Benchmark for Ba2OTe (P4/nmm)

Volume. Experiment gives 31.49 Å³/atom (200 K, diffraction). Calculations give 31.97 Å³/atom with r²SCAN-L, 32.16 Å³/atom with HSE06, 30.95 Å³/atom with PBEsol, 32.69 Å³/atom with PBE, 30.39 Å³/atom with HSE06+D3, 31.79 Å³/atom with AFQMC on the volume (with the RPA's size correction), 30.33 Å³/atom with LDA, 31.7 Å³/atom with r²SCAN+rVV10, 32.35 Å³/atom with r²SCAN, 34.28 Å³/atom with GAM, 31.76 Å³/atom with the RPA on the volume (on PBEsol's orbitals), 33.34 Å³/atom with PET-OMat-S (machine-learned potential), 31.49 Å³/atom with optB86b-vdW and 33.12 Å³/atom with MS-B86bl.

Lattice constant a. Measurements give 5.034 Å (200 K, diffraction). Calculations give 5.059 Å with HSE06 and 5.07 Å with r²SCAN.

Band gap. Experiment gives 2.93 eV (optical gap, for light polarised perpendicular to c, at an unstated temperature, by optical absorption, on a thin flake of a single crystal) and 3.0 eV (optical gap, approximate value). Calculations give 1.77 eV with AM05, 1.49 eV with PBEsol+D3, 2.53 eV with HSE06+D3, 3.25 eV with evGW@r²SCAN, 3.26 eV with GW (G0W0@r²SCAN), 2.15 eV with rSCAN, 1.55 eV with LDA, 2.64 eV with HSE06, 1.86 eV with PBE, 2.23 eV with MS-B86bl, 1.68 eV with PBEsol, 3.28 eV with GW (G0W0@HSE06), 1.49 eV with WC and 2.64 eV with mBJ.

Debye temperature. In the lab it is 158 K (calorimetric, T^3 term of heat capacity). Calculations give 183.4 K with PBEsol, 183.3 K with PET-OMAD-S (machine-learned potential), 191 K with r²SCAN+rVV10 and 185.3 K with r²SCAN.

Lattice constant c. Measurements give 9.944 Å (200 K, diffraction). Calculations give 10.04 Å with HSE06 and 10.06 Å with r²SCAN.